Computed values

| Crystal | Space group | Case | Functional | Remark | Result | expt. |
|---|---|---|---|---|---|---|
| Al3In2Sc3N8 | #12 | - | PET-OMat-S (machine-learned potential) | - | average volume per atom 10.9 Å3/atom | - |
| PdSc2EuSi3 | #62 | - | PBE+U | - | unit-cell parameter a 12.24 Å; b lattice parameter 4.158 Å; unit-cell parameter c 10.60 Å | - |
| Ruddlesden-Popper ZrBa2O4 | #139 | +3% uniaxial strain along [110], other dimensions held | rigid-ion Morse (force field) | - | total energy per atom referenced to zero strain 9.655 meV/atom; σ (uniaxial, tension positive) 5.840 GPa | - |
| NbN | Fm-3m | at 2.5 GPa | PET-OMat-S (machine-learned potential) | - | average volume per atom 11.0 Å3/atom | NbN (Fm-3m) at ambient pressure: volume 10.52 Å³/atom (diffraction) |
| Pb2CoRh4P | #55 | - | DFT (PBE) | - | average volume per atom 16.4 Å3/atom | - |
| SnAu2Ag | #25 | on the lattice of AgCu2Sn | DFT (PBEsol) | - | theoretical energy band gap 0.00 eV | - |
| NiCo5Fe6 | #65 | -1% biaxial strain in the (001) plane | DFT (PBEsol) | - | average volume per atom 10.9 Å3/atom | - |
| Zn4S3O | #8 | -2.4% biaxial strain in the (010) plane | PBE+D3(BJ) | - | conduction-band effective mass 0.19 m0 | - |
| TiSiO4 (titanium orthosilicate) | #65 | - | rigid-ion Morse (force field) | without LO-TO splitting | maximum zone-center phonon frequency (no LO-TO splitting) 953 cm^-1 | - |
| K2Sn2Se5 | C2/c | - | DFT-LDA | doubtful | mh* (harmonic average over directions) 0.796 m0 | - |
| AgCaP | #189 | +0.5% uniaxial strain along [0001] | DFT (PBE) | - | unit-cell parameter a 7.058 Å; unit-cell parameter c 4.223 Å; crystallographic density Dx 4.893 g/cm3; nearest-neighbor distance averaged over all atoms 2.766 Å; shortest P–neighbor distance in the first coordination shell 2.685 Å; distance from P to its farthest first-shell neighbor 3.000 Å | unstrained AgCaP (P-62m): a = 7.045, c = 4.174 Å (powder, Guinier X-ray diffraction) |
| Co3Ta | #166 | +4.5% uniaxial strain along [0001], other dimensions held | DFT (PBE) | - | electronic density of states near the Fermi level (within about 0.4 eV) 1.223 states/eV per atom; σ (uniaxial, tension positive) 17.83 GPa | - |
| Ta2SiGe | #47 | - | DFT-LDA | - | softest optical mode frequency at q = 0 (negative if unstable) -91.64 cm^-1 | - |
| Pd8PI | #81 | -2% uniaxial strain along [110] | DFT (PBE) | - | average volume per atom 16.5 Å3/atom | - |
| Ni2PtFe9 | #123 | - | MACE-MPA-0 (machine-learned potential) | - | average volume per atom 12.2 Å3/atom | - |
| Mg4TeSe3 | #160 | -3% biaxial strain in the (0001) plane | HSE06 hybrid DFT | - | theoretical minimum vertical band gap 2.191 eV | - |
| HfZrO4 (hafnium zirconate) | #65 | +2% uniaxial strain along [100] | HSE06@PBE | - | theoretical energy band gap 5.53 eV | - |
| L12 InLa3 | #221 | -1% biaxial strain in the (110) plane | DFT (PBE) | - | crystallographic density Dx 6.825 g/cm3; nearest-neighbor distance averaged over all atoms 3.554 Å; shortest La–neighbor distance in the first coordination shell 3.554 Å; distance from La to its farthest first-shell neighbor 3.619 Å; εzz (z normal to the (110) plane) 0.802 % | - |
| Pb7S4Se3 | #166 | - | DFT (PBEsol) | - | theoretical minimum vertical band gap 0.174 eV | - |
| Zn4Ni3Cu | #139 | +0.8% biaxial strain in the (001) plane | r2SCAN meta-GGA | - | electronic density of states near the Fermi level (within about 0.2 eV) 0.384 states/eV per atom; total energy per atom referenced to zero strain 0.675 meV/atom; direction-averaged in-plane stress σip (positive for tension) 0.945 GPa | - |
| full-Heusler InNi2Ti | - | +0.75% biaxial strain in the (001) plane | r2SCAN meta-GGA | - | average volume per atom 14.1 Å3/atom | - |
| Mn2Sr3P2As2 | #15 | - | DFT (PBE) | - | largest local spin magnetic moment μ_spin 2.760 Bohr magnetons | - |
| Sn2SSe | #25 | - | SevenNet-0 (machine-learned potential) | - | average volume per atom 27.0 Å3/atom | - |
| lonsdaleite elemental silicon | - | +3.6% biaxial strain in the (0001) plane | DFT (PBEsol) | - | εzz (z normal to the (0001) plane) -1.120 % | - |